Simulation summary

Crystal & Symmetry & System & Theory & Remark & Result & lab value \\
\hline
FeCo2 & P-3m1 & - & rVV10 & - & energy of formation 0.04 eV/atom & - \\
NaNiFeAs2 & I-4m2 & - & PET-OMat-S (machine-learned potential) & - & shear modulus (Hill average) 19.75 GPa; Young's modulus (Hill average) 52.18 GPa; elastic constant C11 102.5 GPa; elastic constant C12 45.55 GPa; elastic constant C13 37.78 GPa; elastic constant C33 43.30 GPa & - \\
cubic HfSiO4 & F-43m & +1% (001) biaxial strain & GW (G0W0@LDA) & - & calculated smallest direct gap 7.264 eV & - \\
CoCuAl & F-43m & - & DFT-PBEsol & doubtful & net moment 0.20 μB/atom & - \\
trigonal K2Bi2Mn2O7 & P-3m1 & - & DFT-r2SCAN & - & net moment 0.61 μB/atom & - \\
LiCu7O4 & C2/m & - & MACE-MPA-0 (machine-learned potential) & without LO-TO splitting & top optical phonon 723 cm-1 & - \\
orthorhombic Mn2PtNi & Pmmm & - & PET-OMat-S (machine-learned potential) & - & energy of formation -0.20 eV/atom & - \\
γ-TiCu & P4/nmm & - & DFT-PBEsol & - & volume 13.9 Å³/atom & volume 14.22 Å³/atom (diffraction) \\
monoclinic H2InCrO4 & Pm & - & MACE-MPA-0 (machine-learned potential) & without LO-TO splitting & top optical phonon 2272 cm-1 & - \\
MoTe2 & - & sheet & MS2 & - & ionization energy 5.01 eV & - \\
cubic Mo3Al & Fm-3m & - & WC & - & density of states within about 0.2 eV of the Fermi level 0.817 states/eV per atom; mean Fermi velocity 4.567 10⁵ m/s & - \\
orthorhombic NiCoSi & Pnma & - & DFT-PBEsol & - & volume 10.5 Å³/atom & - \\